Computed values

Within DFT-r2SCAN, ZnB12O14(OH)10 (space group No. 14) is found to have a lattice parameter along the a axis of 11.516 Å, a lattice parameter b of 8.577 Å, a unit-cell parameter c of 8.665 Å and a crystallographic angle β of 102.39 °.

Within LAK, C15 Mo$_{2}$Zr (space group Fd$\bar{3}$m, No. 227) is found to have an elastic constant C$_{33}$ of 252 GPa, an elastic constant C$_{44}$ of 67.2 GPa and an elastic constant C$_{66}$ of 67.2 GPa.

europium fluoride (EuF$_{3}$) (space group Pnma, No. 62) was studied in PBE+D3, where its calculated bandgap equals 0.00 eV.

calcium copper oxide (Ca$_{2}$CuO$_{3}$) (space group Immm, No. 71) was studied in r2SCAN+U, where its elastic constant C$_{33}$ equals 275 GPa, its elastic constant C$_{44}$ equals 114 GPa and its elastic constant C$_{66}$ equals 42.3 GPa.

Within revTPSS, B33 NiZr (space group Cmcm, No. 63) is found to have a longitudinal wave velocity v$_{l}$ of 5.19 km s⁻¹, a v$_{T}$ of 2.29 km s⁻¹ and a Debye characteristic temperature of 296 K. Experimentally, NiZr (Cmcm) has a Debye temperature of 270 K (CrB type).

almandine (Al$_{2}$Fe$_{3}$Si$_{3}$O$_{12}$) was studied in RPBE, where its volume per atom equals 10.2 A^3/atom. In the lab, it shows a volume of 9.57 Å³/atom (293 K, diffraction).

ferroelectric NaNO$_{2}$ was studied in DFT-PBE, where its lattice parameter along the a axis equals 3.660 Å, its lattice parameter b equals 5.475 Å and its unit-cell parameter c equals 5.617 Å. Measurements on NaNO2 (Imm2) find a = 3.518, b = 5.382, c = 5.535 Å (120 K, on the paper's own axes).

tetragonal U$_{3}$Si was studied in vdW-DF3-opt2, where its lattice parameter along the a axis equals 5.969 Å and its unit-cell parameter c equals 8.519 Å. Measurements on it find a = 6.03, c = 8.7 Å (SiU3 type).

rock-salt ZrN was studied in vdW-DF-cx, where its K$_{0}$ equals 267 GPa. When it is measured, the bulk modulus is 248 GPa.

Within HSEsol, hcp Re (space group P6$_{3}$/mmc, No. 194) is found to have an isotropic shear modulus of 203 GPa, an E (polycrystalline average) of 526 GPa, a Poisson coefficient ν in the isotropic approximation of 0.292, an elastic constant C$_{11}$ of 734 GPa, an elastic constant C$_{12}$ of 293 GPa and an elastic constant C$_{13}$ of 238 GPa. In the lab, Re (P63/mmc) shows a shear modulus of 178.8 GPa (single crystal, Hill average of measured single-crystal constants), a Young's modulus of 461 GPa (hcp), a Poisson's ratio of 0.29 (hcp, 298 K), a C11 of 612.5 GPa (single crystal, 298 K), a C12 of 270 GPa (single crystal, 298 K, adiabatic) and a C13 of 206 GPa (single crystal, 298 K, adiabatic).

FeGeO$_{6}$H$_{6}$ (space group P1, No. 1) was studied in vdW-DF2, where its formation energy from the elements equals -1.16 eV per atom.

MgTe$_{2}$O$_{5}$ (space group Pbcn, No. 60) was studied in r2SCAN0 (remark: of the electrons alone, at long wavelengths), where its index of refraction equals 1.93 and its birefringence equals 0.101.

Heusler GaVCo$_{2}$ was studied in DFT-r2SCAN, where its lattice parameter along the a axis equals 5.716 Å. In the lab, it shows a = 5.783 Å (L2_1 cubic full Heusler, 300 K, powder XRD).

Within BEEF-vdW, Mo (space group Im$\bar{3}$m, No. 229) is found to have a lattice parameter along the a axis of 3.166 Å. In the lab, it shows a = 3.14 Å.

Within r2SCANh, Na2Ti3O7 (space group P21/m) (remark: the highest polar mode's) is found to have a long-wavelength transverse optical (TO) phonon frequency of 930 cm⁻¹.

Within PBE0, Nb$_{2}$CAs MAX phase (remark: the same as without the splitting, since it is a metal in PBE0) is found to have a NAC-corrected ω$_{max}$ at Γ of 632 cm⁻¹.

Within DFT-r2SCAN, Sc5Ga3 (space group P63/mcm) is found to have a volume per atom of 21.0 A^3/atom.

Within revTPSS, beryllium aluminum oxide (BeAl$_{2}$O$_{4}$) (space group Pnma, No. 62) is found to have a K$_{0}$ of 222 GPa. In experiments on BeAl2O4 (Pnma), the bulk modulus is 242 GPa (high-pressure X-ray diffraction).

zirconium tungsten oxide (ZrW$_{2}$O$_{8}$) (space group P2$_{1}$3, No. 198) was studied in B3LYP, where its volume per atom equals 18.1 A^3/atom. In experiments on ZrW2O8 (P213), the volume is 17.44 Å³/atom (diffraction).

Within revPBE, lanthanum lutetium selenide (La$_{3}$LuSe$_{6}$) (space group Pnnm, No. 58) is found to have a lattice parameter along the a axis of 14.898 Å, a lattice parameter b of 17.937 Å and a unit-cell parameter c of 4.222 Å. Experiment gives it a = 14.62, b = 17.574, c = 4.154 Å (single crystal, 193 K, single-crystal X-ray diffraction, on the paper's own axes).

FeAl (space group Pm-3m) was studied in MS2, where its site-resolved spin magnetic moment of Fe equals 1.28 μB. Experiment gives it an ordered moment of 0 μB (for Fe).

fcc Rh was studied in r2SCAN+D3, where its isotropic shear modulus equals 170 GPa, its E (polycrystalline average) equals 427 GPa, its Poisson coefficient ν in the isotropic approximation equals 0.259, its elastic constant C$_{11}$ equals 465 GPa, its elastic constant C$_{12}$ equals 211 GPa and its elastic constant C$_{13}$ equals 211 GPa. Experiment gives it a shear modulus of 149 GPa, a Young's modulus of 379 GPa (fcc), a Poisson's ratio of 0.26 (fcc, 293 K), a C11 of 412.6 GPa (single crystal, 300 K) and a C12 of 193.5 GPa (single crystal, 300 K).

CsSmCdSe3 (space group Cmcm) was studied in LAK, where its formation energy from the elements equals -1.57 eV per atom.

CeB4 (space group P4/mbm) was studied in r2SCANh, where its site-resolved spin magnetic moment of Ce equals 0.81 μB.

Within revPBE, Fe$_{3}$Al intermetallic (space group Fm$\bar{3}$m, No. 225) is found to have a net magnetization of 1.53 μB per atom. Experimentally, Fe3Al (Fm-3m) has a saturation moment per atom of 1.3 μB.

NiAs-type SnPt was studied in DFT (LDA), where its lattice parameter along the a axis equals 4.092 Å and its unit-cell parameter c equals 5.405 Å. As measured, it has a = 4.104, c = 5.436 Å (NiAs type, 298 K).

Ta$_{2}$K$_{3}$AsSe$_{11}$ (space group Cc, No. 9) was studied in HSEsol, where its calculated bandgap equals 1.96 eV.

Within revPBE+D3, phenakite-type BeLi$_{2}$F$_{4}$ is found to have a calculated direct band gap of 8.04 eV.

Within optB88-vdW, RbFeMo2O8 (space group P-3m1) (remark: in its own antiferromagnetic order) is found to have a net magnetization of 0.00 μB per atom.

Within rev-vdW-DF2, Pb5S2I6 (space group C2/m) is found to have a formation energy from the elements of -0.62 eV per atom.

Within OFR2, gallium fluoride (GaF$_{3}$) (space group R$\bar{3}$c, No. 167) is found to have a calculated direct band gap of 5.31 eV. When it is measured, the band gap is 9.6 eV (rhombohedral).

L12 Ni$_{3}$Fe was studied in HSEsol, where its volume per atom equals 10.8 A^3/atom. As measured, it has a volume of 11.14 Å³/atom (diffraction).